Computed values

With vdW-DF2, we obtain for trigonal InGeSbI6 (P312, #149) a volume of 45.4 Å³/atom.
Calculations on CrB-type vanadium monoboride (uniaxial strain ε = -2.4% along [010]) with r2SCAN meta-GGA yield a lattice constant a of 3.047 Å, a lattice constant b of 7.813 Å, a lattice constant c of 2.962 Å, a density of 5.817 g/cm³, a mean distance to the nearest neighbour of 2.003 Å and a shortest distance from V to its first shell of neighbours of 2.223 Å. As measured, VB (Cmcm) has a = 3.06, b = 8.048, c = 2.972 Å (on the paper's own axes). As measured, unstrained VB (Cmcm) has a density of 5.62 g/cm³ (X-ray density).
With PET-OMat-S (machine-learned potential), we obtain for tetragonal Ag2ZnSiS4 (I-42m, #121) a shear modulus (Hill average) of 23.47 GPa, a Young's modulus (Hill average) of 62.44 GPa, an elastic constant C11 of 77.32 GPa, an elastic constant C12 of 50.33 GPa, an elastic constant C13 of 51.17 GPa and an elastic constant C33 of 94.75 GPa.
Calculations on monoclinic CaZrGeO5 (C2/c, #15) ((001)-plane biaxial strain: -0.8%) with GGA-PBEsol yield an energy relative to the unstrained cell of 1.080 meV/atom and a mean in-plane stress, positive in tension of -1.646 GPa.
With MACE-MPA-0 (machine-learned potential), we obtain for Cu2MnSbS4 (I-42m) an elastic constant C44 of 1.28 GPa, a Poisson's ratio (Hill average) of 0.469, a longitudinal speed of sound in a polycrystal of 3.834 km/s, a transverse speed of sound in a polycrystal of 0.921 km/s and an elastic Debye temperature of 113.5 K.
With vdW-DF2, we obtain for SrCa3S4 (P4/mmm) (remark: without LO-TO splitting) a highest zone-center phonon of 278 cm-1.
Calculations on orthorhombic CrMo2Fe6Si3 (Immm, #71) with GGA-PBEsol yield a formation energy of -0.27 eV/atom.
With MACE-MPA-0 (machine-learned potential), we obtain for tetragonal Ba3Lu2O6 (I4/mmm, #139) an elastic constant C44 of 32.71 GPa, a Poisson's ratio (Hill average) of 0.339, a longitudinal speed of sound in a polycrystal of 4.259 km/s, a transverse speed of sound in a polycrystal of 2.102 km/s and an elastic Debye temperature of 265.9 K.
With r2SCAN+D3(BJ), we obtain for trigonal lutetium oxysulphide (P-3m1, #164) a computed band gap of 3.49 eV. Measurements on it find an optical gap of 4.48 eV (at an unstated temperature, by diffuse reflectance, on a powder).
With PET-MAD-S 1.6 (machine-learned potential), we obtain for LaCuAs (P63/mmc) a shear modulus (Hill average) of 41.37 GPa, a Young's modulus (Hill average) of 105.9 GPa, an elastic constant C11 of 149.2 GPa, an elastic constant C12 of 63.34 GPa, an elastic constant C13 of 52.23 GPa and an elastic constant C33 of 102.9 GPa.
Calculations on rhombohedral Ba3Ca3Bi2SbH3 (R32, #155) (at p = 2 GPa) with HSE06 hybrid DFT yield a computed smallest direct gap of 1.111 eV.
Calculations on tetragonal Cd4RhCu (I422, #97) with AM05 yield a density of states within about 0.2 eV of the Fermi level of 0.230 states/eV per atom.